DFT (PBEsol) predicts that Fe13Ge3 in Pm-3m has a mean atomic volume of 11 Å³/atom.
Experiment gives CaSe (Fm-3m) a band gap of 3.85 eV. DFT (PBE) gives rock-salt CaSe a computed Eg of 2.0 eV.
DFT (PBEsol) gives ordered AlP0.5As0.5 in P3m1 a C33 of 158.8 GPa, a C44 of 33.17 GPa, a Poisson's ratio νH in the Hill approximation of 0.280, an empirically estimated Vickers hardness of 6.177 GPa, a polycrystalline P-wave velocity of 6.605 km s⁻¹ and a polycrystalline transverse sound velocity of 3.653 km s⁻¹.
DFT (PBEsol) predicts that Ni3Sn2Bi2 in Cm (at 6 GPa) has a unit cell dimension a of 12.20 Å, a unit-cell edge length b of 4.047 Å, a c of 5.284 Å, a mass per unit volume of 10.97 g cm⁻³, a ⟨dNN⟩ of 2.578 Å and a smallest first-neighbour distance of bismuth of 2.593 Å.
DFT (PBEsol) gives Y3ReB7 in Cmcm (-1.6% biaxial strain in the (001) plane) a distance from boron to the furthest atom in its first coordination sphere of 1.956 Å and an out-of-plane strain normal to (001) of 0.790 %.
DFT (PBEsol) predicts that CoNiAl in F-43m has a lowest ω_opt(Γ) (< 0 if imaginary) of 226.0 cm⁻¹.
DFT (PBE) predicts that Ga2AlAs3 in P3m1 (-0.8% biaxial strain in the (10-10) plane) has a strain energy Es of 1.345 meV atom⁻¹ and an average in-plane stress (tensile positive) of -1.111 GPa.
DFT (r2SCAN) predicts that TlBi in Pm-3m (at 1 GPa) has a computed Eg of 0.0 eV.
SevenNet-l3i5 (machine-learned potential) predicts that YCd4SbO4 in P4/mmm has a Hill shear modulus of 21.33 GPa, an E_Hill of 58.09 GPa, a C11 of 118.3 GPa, a C12 of 68.96 GPa, a C13 of 45.50 GPa and a C33 of 87.99 GPa.
DFT (r2SCAN) predicts that CoAgSi2 in Pmn2_1 has an average DOS within approximately ±0.2 eV of the Fermi level of 0.370 states/eV per atom.
DFT (r2SCAN) predicts that Ca2H3PO6 in P-62m (+1.2% uniaxial strain along [0001]) has a computed Eg of 2.1 eV.
DFT (PBEsol) gives Ni2Cu2In3Sn in Pmm2 an average DOS within approximately ±0.2 eV of the Fermi level of 0.500 states/eV per atom.